DFT results

Within HSE06, AlInPSb [P3m1, No. 156] is found to have a calculated band gap of 0.00 eV. PtNi<sub>2</sub>Ru<sub>5</sub> [Pm, No. 6] (at 6 GPa) was studied in PBE, where its calculated band gap equals 0.00 eV. Within HSE06, a sheet of SnSSe is found to have a calculated band gap of 1.72 eV. Within r2SCAN0, GaScMgO<sub>4</sub> [R3m, No. 160] is found to have a calculated band gap of 5.84 eV. Within GW (G0W0 from PBE), epsilon-iron monosilicide [P2<sub>1</sub>3, No. 198] (at 8 GPa) (remark: doubtful: the step to a band edge, which was taken from another method's bands, may not hold here) is found to have a calculated band gap of 0.18 eV. When FeSi (cubic, P213) at ambient pressure is measured, the band gap is 0.06 eV (approximate, below 100 K; gap closes at higher temperature). BeSnSSe [P-6m2, No. 187] (at 4 GPa) was studied in HSE06@PBE, where its calculated band gap equals 0.83 eV. MgC<sub>2</sub> (magnesium acetylide) [I4/mmm, No. 139] was studied in HSE06@PBE, where its calculated band gap equals 2.94 eV. Within HSE06@PBE, MgZn3O4 [P3m1] (-0.5% biaxial strain in the (0001) plane) is found to have a calculated band gap of 3.00 eV. Experiment gives MgZn3O4 (alloy, P63mc) a band gap of 3.83 eV (film, optical absorption).